Simulation summary

Calculations on TlMgF₃ (thallium magnesium trifluoride) [P6₃/mmc] with r2SCAN+U, scaled to measurement yield a r²SCAN+U emission energy E_em of Mn²⁺ of 2.15 eV.
With G₀W₀@HSE06, we obtain for inverse perovskite Sr₃SnO (start: HSE06) a min. E_g^dir (G0W0, HSE06 start) of 0.37 eV and a G0W0 offset of the lowest direct gap above the band gap (HSE06 starting point) of 0.00 eV.
Calculations on Os₃As₂S₄ [P2₁/c] with r2SCAN yield a bulk modulus B of 182 GPa.
Calculations on the (310) surface of Cu₇Ge₂ [C2/m] with the study of adsorption in HSE06+D4 (starting from r2SCAN's structures) yield a H* adsorption energy ΔE_ads (hybrid DFT, HSE06+D4) of -0.42 eV, a S* adsorption energy ΔE_ads (hybrid DFT, HSE06+D4) of -1.19 eV and an E_ads(H) − E_ads(S) (HSE06+D4) of 0.77 eV.
With r2SCAN+rVV10, we obtain for InGa₃S₅ [R32] an E_f of -0.71 eV atom⁻¹.
With r2SCAN+U, we obtain for Li₄Fe₃Cr₃V₂O₁₆ [P-1] a magnetization M of 0.00 Bohr magnetons per atom.
With r2SCAN+rVV10, we obtain for CuBi [Pmma] a D_calc of 10.45 g cm⁻³, an E_compound − E_competing phases of 78 meV/atom, a cohesive energy of 3.26 eV atom⁻¹ and a total DOS at the Fermi energy of 0.29 per eV per atom.
With r2SCAN, we obtain for Mo₄PoTe₇ [P-3m1] an electronic part of the relative permittivity at the r²SCAN level of 15.72.
With r2SCAN+U, we obtain for CoO₂ (cobalt(IV) oxide) [I4₁/amd] a calculated band gap of 1.38 eV.
With r2SCAN+U, we obtain for MgNb₇V₇AsO₃₂ [P1] a bulk modulus B of 222 GPa.
With r2SCAN+rVV10, we obtain for Ta₃₇Se₃₀ [Pm] a mean atomic volume of 20.3 Å^3/atom.
With r2SCAN, we obtain for Sr23HgSi8O40 [P4] a shear modulus of 51 GPa and a Young's modulus E of 126 GPa.
Calculations on Ir2As2TeSe [P21] with r2SCAN+rVV10 yield a magnetization M of 0.00 Bohr magnetons per atom.
Calculations on TlAgSe₂ [Pna2₁] with r2SCAN+rVV10 yield a bulk modulus B of 49 GPa.
Calculations on the (001) surface of Sr₂GaTaO₆ (strontium gallium tantalate) [I4/m] with r2SCAN yield a surface formation energy of 1.33 J/m^2.
With HSE06, we obtain for NaLaSiO4 [Pnma] a calculated min. direct gap of 5.78 eV, a D_calc of 4.12 g cm⁻³ and an E_compound − E_competing phases of -8 meV/atom.
Calculations on Hg₃Te₂Se [C2] with r2SCAN+rVV10 yield a D_calc of 8.80 g cm⁻³, an E_compound − E_competing phases of 13 meV/atom and a cohesive energy of 1.84 eV atom⁻¹.
With the study of a defect (r2SCAN, against HSE06's band edges), we obtain for the point defect Cuᵢ in Ta₂O₅ (tantalum(V) oxide) [C2/m] an E_f(defect) at E_F = (E_V + E_C)/2 for the most favorable chemical potentials of 1.88 eV and an interstitial incorporation energy of copper from its elemental phase, with the Fermi level at the centre of the band gap of -0.04 eV.
With r2SCAN, we obtain for Be₃ZnGa₄As₄Te₄ [P222₁] a calculated min. direct gap of 1.72 eV.
With r2SCAN, we obtain for InNb₆Te₃Se₅ [P-6] a mean atomic volume of 21.9 Å^3/atom.
Calculations on cubic nickel diphosphide with r2SCAN yield a mean atomic volume of 13.4 Å^3/atom. When NiP2 (C2/c) is measured, the volume is 14.59 Å³/atom (diffraction).
With r2SCAN+rVV10, we obtain for garnet-type Na₃Fe₃Te₂O₁₂ a D_calc of 4.67 g cm⁻³, an E_compound − E_competing phases of -16 meV/atom and a cohesive energy of 4.49 eV atom⁻¹.
Calculations on LiV₂O₄ spinel with r2SCAN yield a maximum on-site magnetic moment of 1.17 μ_B, a magnetization of 0.51 T, a Fermi-level spin polarization magnitude of 99 % and a ferromagnetic stabilization energy relative to the lowest competing magnetic order of 8 meV per magnetic atom.
Calculations on Na₂La₂Mn₂AlO₁₀ [I4mm] with r2SCAN (remark: with most of the surface rearranged) yield a relative area of the {001} form in the equilibrium morphology of 36 %.
With r2SCAN+U, we obtain for the (113) surface of CuMg₄O₅ [C2/m] a surface formation energy of 1.13 J/m^2.
Calculations on the point defect F_O in LuAl(BO₃)₂ [R-3] with the study of a defect (r2SCAN, against HSE06's band edges) yield an E_f(defect) at E_F = (E_V + E_C)/2 for the most favorable chemical potentials of 1.12 eV.
With r2SCAN, we obtain for GdAg₁₆Al₇B₈O₃₂ [I-4] a D_calc of 6.22 g cm⁻³, an E_compound − E_competing phases of 107 meV/atom and a cohesive energy of 5.22 eV atom⁻¹.
Calculations on ordered CuMn₂Te₀.₅Se₃S₀.₅ [R-3m] with r2SCAN yield a maximum on-site magnetic moment of 3.81 μ_B, a magnetization of 0.56 T, a Fermi-level spin polarization magnitude of 93 % and a ferromagnetic stabilization energy relative to the lowest competing magnetic order of 45 meV per magnetic atom.
Calculations on tetragonal germanium monoarsenide with r2SCAN yield a magnetization M of 0.00 Bohr magnetons per atom.
With r2SCAN+rVV10, we obtain for HgSCl [P-3m1] an E_f of -0.22 eV atom⁻¹.
With r2SCAN+U, we obtain for the (10-14) surface of CuAl₃O₆ [R3] a surface formation energy of 1.58 J/m^2.
With r2SCAN, we obtain for TiNbC₂ [R-3m] a mean atomic volume of 10.7 Å^3/atom.